DFT results

With r²SCAN, we obtain for Li3O (P-3m1) a cell volume per atom of 11.7 Å³/atom. With r²SCAN, we obtain for hexagonal PtGaAlO5 (P63mc) a cell volume per atom of 10.8 Å³/atom. Calculations on monoclinic Cu2Hg2SiSe5 (Cc) with r2SCAN+rVV10 yield a cell volume per atom of 23.4 Å³/atom. With r²SCAN, we obtain for NaCl-type TmSb a cell volume per atom of 28.5 Å³/atom. In the lab, it shows a volume of 28.14 Å³/atom (diffraction). Calculations on monoclinic CrP2O7 (P21/c) with r2SCAN+U yield a cell volume per atom of 12.2 Å³/atom. Calculations on tetragonal RbTiCdAs2 (P4222) with r²SCAN yield a cell volume per atom of 27.8 Å³/atom. With r2SCAN+rVV10, we obtain for monoclinic Bi2PoTe2 (P21/m) a cell volume per atom of 35.6 Å³/atom. With r2SCAN+U, we obtain for monoclinic SrGe2VO6 (C2) a cell volume per atom of 13.3 Å³/atom.